First-principles data

crystal & symmetry & system & functional & remark & result & experiment \\
\hline
ordered MgGe$_{0.5}$Si$_{0.5}$O$_{3}$ & R3, rhombohedral & biaxial ε$_{∥}$ = -1.2%, (0001) plane & PBEsol & - & cell length a 4.802 Å; c lattice constant 13.72 Å; density 4.460 g/cm^3; ⟨d$_{NN}$⟩ 1.842 Å; minimum distance from Si to its nearest neighbors 1.766 Å; first-shell Si bond distance (max.) 1.837 Å & - \\
Al$_{2}$In$_{3}$BAs$_{6}$ & Cm, monoclinic & - & rSCAN & - & theoretical direct gap E$_{g}$,dir 0.233 eV & - \\
AlAs & - & - & HSE06@PBE & - & theoretical direct gap E$_{g}$,dir 2.792 eV & smallest direct gap = 2.95 eV (cubic) \\
Pt$_{6}$CoSi & P4/mmm, tetragonal & - & LDA & - & cell volume per atom 14.1 Å3/atom & - \\
AlB2N3 & R32 & - & PBE & - & formation energy per atom -0.74 eV per atom & - \\
CdS & P6$_{3}$mc, hexagonal & - & PBE+D3(BJ) & - & average electron effective mass 0.12 m0 & CdS (phase not stated): electron mass = 0.2 m_e (isotropic) \\
B2 MnNi & - & - & PBEsol & - & density of electronic states g(E) within roughly 0.2 eV on either side of the Fermi level 0.763 states/eV per atom; average Fermi velocity 3.301 10⁵ m/s; degree of spin polarisation around E$_{F}$ -66.13 %; largest local spin magnetic moment μ$_{spin}$ 3.339 μB & - \\
rock-salt KBr & Fm-3m & at 3 GPa & B3LYP & - & theoretical direct gap E$_{g}$,dir 6.337 eV & KBr (Fm-3m) at ambient pressure: band gap = 7.4 eV \\
B11 TiAg & P4/nmm & - & PET-OMat-S (machine-learned potential) & - & cell volume per atom 17.5 Å3/atom & TiAg (P4/mmm): volume = 17.17 Å³/atom (diffraction) \\
Nd3Tl & Pm-3m & - & PBE & - & magnetic moment 2.93 μB/atom & - \\
Ag$_{3}$Ca$_{3}$AsP$_{2}$ & P$\bar{6}$, hexagonal & - & WC & - & theoretical band gap E$_{g}$ 0.00 eV & - \\
NbNO & I41md & +3% biaxial strain in the (001) plane & PBEsol & - & ε$_{zz}$ (z normal to the (001) plane) -3.922 % & - \\
Au2Cu2InBi & I4mm & - & MACE-MPA-0 (machine-learned potential) & - & cell volume per atom 19.7 Å3/atom & - \\
In$_{3}$PAs$_{2}$ & C2, monoclinic & C2 ordered phase, 50% dissimilar pairs & GFN1-xTB (tight binding) & - & cell volume per atom 27.5 Å3/atom & - \\
ScTlCaN$_{2}$ & R3m, rhombohedral & - & PBE & doubtful: it includes the strain energy of another functional's geometry & formation energy per atom -0.80 eV per atom & - \\
Mg$_{2}$PbSeTe$_{2}$ & Cm, monoclinic & - & r2SCAN & - & formation energy per atom -0.88 eV per atom & - \\